Simulation summary

Mg2Hg2S3Se in P3m1, trigonal by SevenNet-l3i5 (machine-learned potential) (remark: without LO-TO splitting) => highest Γ-point phonon frequency 329 1/cm
K2NaAlF6 (dipotassium sodium aluminum hexafluoride) in Fm-3m, cubic, +2% (111) biaxial strain by DFT (r2SCAN) (remark: without LO-TO splitting) => highest Γ-point phonon frequency 579 1/cm [observed: unstrained K2NaAlF6 (Fm-3m): highest zone-centre phonon 590 cm⁻¹ (infrared band)]
intermetallic Li2CdSn in Fm-3m, cubic by DFT (r2SCAN) (remark: without LO-TO splitting) => highest Γ-point phonon frequency 304 1/cm
Zn2SeTe in P-4m2, tetragonal by DFT (PBEsol) (remark: without LO-TO splitting) => highest Γ-point phonon frequency 195 1/cm
W6AlSi in Pm-3 by SevenNet-l3i5 (machine-learned potential) (remark: without LO-TO splitting) => highest Γ-point phonon frequency 350 1/cm
hexagonal diamond elemental silicon in P63/mmc, hexagonal, ε_biax = +4.5% in the (0001) plane, all other strains zero by DFT (PBEsol) (remark: without LO-TO splitting) => highest Γ-point phonon frequency 475 1/cm [observed: unstrained Si (4-layer polytype, P63/mmc): highest zone-centre phonon 516 cm⁻¹ (powder, Raman at room temperature)]
molybdenum chromium nitride (Mo3CrN4) in P2/m, monoclinic by SevenNet-0 (machine-learned potential) (remark: without LO-TO splitting) => highest Γ-point phonon frequency 615 1/cm
hexagonal close-packed yttrium, +1.2% (0001) biaxial strain by DFT (PBEsol) (remark: without LO-TO splitting) => highest Γ-point phonon frequency 158 1/cm
Mg2GeSiN4 in Pc, monoclinic, P = 10 GPa by DFT (PBEsol) (remark: without LO-TO splitting) => highest Γ-point phonon frequency 924 1/cm
TaNb5AsP5 in Cm, monoclinic by PET-MAD-S 1.6 (machine-learned potential) (remark: without LO-TO splitting) => highest Γ-point phonon frequency 385 1/cm
Ca2BiTaO6 in I4/m by SevenNet-l3i5 (machine-learned potential) (remark: without LO-TO splitting) => highest Γ-point phonon frequency 775 1/cm
intermetallic RhCd2 in P4/mmm, tetragonal, -0.8% (001) biaxial strain by WC (remark: without LO-TO splitting) => highest Γ-point phonon frequency 240 1/cm
intermetallic WRu2 in P-3m1, trigonal, at the lattice parameters of WMo2 by DFT (PBE) (remark: without LO-TO splitting) => highest Γ-point phonon frequency 194 1/cm
ZrSiN2O in Cm, monoclinic by MACE-MPA-0 (machine-learned potential) (remark: without LO-TO splitting) => highest Γ-point phonon frequency 814 1/cm
MgMnSeTe in Pmm2 by DFT (PBEsol) (remark: not the ground state; without LO-TO splitting) => highest Γ-point phonon frequency 267 1/cm
MoNbN in P3m1 by MACE-MPA-0 (machine-learned potential) (remark: without LO-TO splitting) => highest Γ-point phonon frequency 495 1/cm
hafnium zirconium sulfide (Hf2ZrS6) in R-3, rhombohedral, +1% (0001) biaxial strain by SevenNet-0+D3(BJ) (machine-learned potential) (remark: without LO-TO splitting) => highest Γ-point phonon frequency 335 1/cm
intermetallic Na4AgAlSn2 in C2/m, monoclinic by PET-OMAD-S (machine-learned potential) (remark: without LO-TO splitting) => highest Γ-point phonon frequency 347 1/cm
Cd2SSe in P4/mmm by DFT (PBEsol) (remark: without LO-TO splitting) => highest Γ-point phonon frequency 202 1/cm
B2 MgAu in Pm-3m, cubic by PET-MAD-S 1.6 (machine-learned potential) (remark: without LO-TO splitting) => highest Γ-point phonon frequency 197 1/cm
intermetallic RhPt in R-3m, rhombohedral, [1-100], [11-20] shear strain component = +1.2% by PET-OMAD-S (machine-learned potential) (remark: without LO-TO splitting) => highest Γ-point phonon frequency 225 1/cm
vanadium hafnium silicide (VHfSi2) in Pmmm, orthorhombic by DFT (PBE) (remark: without LO-TO splitting) => highest Γ-point phonon frequency 383 1/cm
cubic zirconium(IV) oxide, P = 6 GPa by rigid-ion Morse (force field) (remark: without LO-TO splitting) => highest Γ-point phonon frequency 735 1/cm [observed: ZrO2 (monoclinic, P21/c) at ambient pressure: highest zone-centre phonon 757 cm⁻¹ (highest Raman-active mode, Raman spectroscopy)]
Si5Ge3 in P-43m, cubic, [110] axis strained uniaxially by -0.75% by GFN1-xTB (tight binding) (remark: without LO-TO splitting) => highest Γ-point phonon frequency 417 1/cm
Ga2Al2P3As in Amm2, orthorhombic by DFT (PBEsol) (remark: without LO-TO splitting) => highest Γ-point phonon frequency 428 1/cm
ZrS2, sheet, -0.75% uniaxial strain along a shortest lattice vector by DFT (PBE) (remark: without LO-TO splitting) => highest Γ-point phonon frequency 336 1/cm
ZrSiGe2 in P-4m2, tetragonal by DFT (r2SCAN) (remark: without LO-TO splitting) => highest Γ-point phonon frequency 329 1/cm
ZnTe (zinc telluride), +2.25% (001) biaxial strain by DFT (PBEsol) (remark: without LO-TO splitting) => highest Γ-point phonon frequency 175 1/cm [observed: unstrained ZnTe (zinc blende, F-43m): highest zone-centre phonon 177 cm⁻¹ (single crystal, 300 K, off-resonance Raman)]
Ta6CN5 in P2/m, monoclinic by PET-MAD-S 1.6 (machine-learned potential) (remark: without LO-TO splitting) => highest Γ-point phonon frequency 804 1/cm
lithium lead tantalum oxide (Li2PbTa2O7) in I4/mmm, tetragonal by MACE-MPA-0 (machine-learned potential) (remark: without LO-TO splitting) => highest Γ-point phonon frequency 757 1/cm
NbPO5 (niobyl phosphate) in P4/nmm, tetragonal, ε_biax = -3% in the (001) plane, all other strains zero by DFT (PBE) (remark: without LO-TO splitting) => highest Γ-point phonon frequency 1205 1/cm
Ga6PSb5 in Cm, monoclinic by PET-OMAD-S (machine-learned potential) (remark: without LO-TO splitting) => highest Γ-point phonon frequency 322 1/cm